1. Ga5AlN6 in Cm, -3.6% uniaxial strain along [010]: DFT (PBE) calculated energy gap 1.94 eV
2. Na2SrSnS4 in I-42m: PET-MAD-S 1.6 (machine-learned potential) cell volume per atom 25.4 Å^3/atom; vs measured: Na2SrSnS4 (R3c): volume 24.32 Å³/atom (296 K, diffraction)
3. PdCo2Ni in P21/m, biaxial ε_∥ = +1%, (100) plane: PET-OMat-S (machine-learned potential) strain energy per atom 2.495 meV/atom, average in-plane normal stress (+ tensile, − compressive) 3.283 GPa
4. MgGe2ZnO4 in P3m1: DFT (PBE) electron effective mass 1.11 mₑ
5. Fe3NiP4 in Pm: DFT (PBE) density of states within about 0.2 eV of the Fermi energy 0.398 states/eV per atom
6. Zn2SnSiO6 in R3, -1.2% biaxial strain in the (0001) plane: rigid-ion Morse (force field) cell volume per atom 10.0 Å^3/atom
7. NaZn2 in P6/mmm, at 16 GPa: PW91 cell volume per atom 14.6 Å^3/atom
8. TiFe3 in P4/mmm: PET-OMat-S (machine-learned potential) (remark: without LO-TO splitting) highest phonon wavenumber at q = 0 (without LO–TO splitting) 302 cm⁻¹
9. manganese(II) chloride in R-3m, cell parameters taken from CoCl2: rVV10 net spin moment 1.67 μB/atom
10. HfSnO4 in I41/a, at 12 GPa: optB86b-vdW hole effective mass (harmonic mean over directions) 1.883 mₑ
11. RuCoNi2Si8 in P4mm: optB88-vdW density of states within about 0.4 eV of the Fermi energy 0.297 states/eV per atom
12. Ru2PtAgAl in I4mm: DFT (PBEsol) cell volume per atom 14.3 Å^3/atom
13. In3P2As in Imm2: DFT (PBE) Hill-averaged shear modulus G_H 29.00 GPa, Young's modulus (Voigt–Reuss–Hill average) 73.99 GPa, ν (Hill average) 0.276, estimated Vickers hardness (empirical correlation) 4.379 GPa, longitudinal acoustic velocity (polycrystalline average) 4.393 km s⁻¹, polycrystalline shear wave velocity 2.445 km s⁻¹
14. MnCoNi2 in Pmmm, -2.4% biaxial strain in the (001) plane: DFT (PBEsol) (remark: not the ground state) density of states within about 0.2 eV of the Fermi energy 1.376 states/eV per atom, average v_F 1.882 10⁵ m/s, degree of spin polarisation around E_F 6.48 %, maximum atom-resolved spin moment 2.273 μ_B, strain energy per atom 17.92 meV/atom, average in-plane normal stress (+ tensile, − compressive) -10.86 GPa
15. indium fluoride in Pm-3m, biaxial ε_∥ = -1%, (110) plane: DFT (PBE) cell volume per atom 18.2 Å^3/atom; vs measured: unstrained InF3 (R-3c): volume 15.19 Å³/atom (diffraction)
16. NiClI in R3m: PBE+D3(BJ) net spin moment 0.67 μB/atom